Calculated properties

formula  space group  theory  result  experiment
Ba2Nb2O7  Cmc21, No. 36  HSE06  theoretical minimum direct energy gap 4.58 eV; theoretical fundamental gap including spin–orbit effects 4.25 eV  -
NiO6PtTe  P42nm, No. 102  HSE06  theoretical minimum direct energy gap 2.22 eV; theoretical fundamental gap including spin–orbit effects 2.22 eV  -
IrBr3Cl  Cc  HSE06  theoretical minimum direct energy gap 0.75 eV  -
Cs4SrH6  R-3c  HSE06  theoretical minimum direct energy gap 4.03 eV; theoretical fundamental gap including spin–orbit effects 3.99 eV  -
CuF6La  R-3, No. 148  r2SCAN  theoretical minimum direct energy gap 2.25 eV  -
Ca2InLiO4  P2/m, No. 10  HSE06  theoretical minimum direct energy gap 4.35 eV; theoretical fundamental gap including spin–orbit effects 4.32 eV  -
C9H8N2O7  Fdd2, No. 43  r²SCAN+rVV10  theoretical minimum direct energy gap 4.64 eV  -
BaGeLi2Se3Te  Cm, No. 8  HSE06  theoretical minimum direct energy gap 1.79 eV; theoretical fundamental gap including spin–orbit effects 1.77 eV; theoretical direct gap E_g,dir with spin-orbit coupling included 1.77 eV  -
Hg3SSe2  Cmc21, No. 36  HSE06  theoretical minimum direct energy gap 0.07 eV; theoretical fundamental gap including spin–orbit effects 0.00 eV  -
H6Li4Ru  R-3c, No. 167  HSE06  theoretical minimum direct energy gap 3.86 eV; theoretical fundamental gap including spin–orbit effects 3.78 eV  -
Ca2N5NbW  Cmc21, No. 36  HSE06  theoretical minimum direct energy gap 2.93 eV; theoretical fundamental gap including spin–orbit effects 2.74 eV; theoretical direct gap E_g,dir with spin-orbit coupling included 2.91 eV  -
AlO6PbPu  P-31c, No. 163  HSE06  theoretical minimum direct energy gap 2.19 eV  -
O12SbSe4V  P21/c, No. 14  HSE06  theoretical minimum direct energy gap 3.01 eV; theoretical fundamental gap including spin–orbit effects 2.86 eV  -
C11H9F2NO2  P-1, No. 2  HSE06  theoretical minimum direct energy gap 3.54 eV; theoretical fundamental gap including spin–orbit effects 3.48 eV  -
3R-silver indium oxide  -  GW (G₀W₀@r²SCAN)  theoretical minimum direct energy gap 2.73 eV; QP renormalization factor Z_VBM 0.76; QP renormalization factor Z_CBM 0.81; theoretical fundamental gap including spin–orbit effects 1.83 eV; theoretical direct gap E_g,dir with spin-orbit coupling included 2.70 eV  smallest direct gap = 3.0 eV (3-layer polytype, powder, diffuse reflectance), band gap = 2.1 eV (3-layer polytype, powder, diffuse reflectance)
CuMgRbSe2  Cmme, No. 67  HSE06  theoretical minimum direct energy gap 3.33 eV; theoretical fundamental gap including spin–orbit effects 3.29 eV  -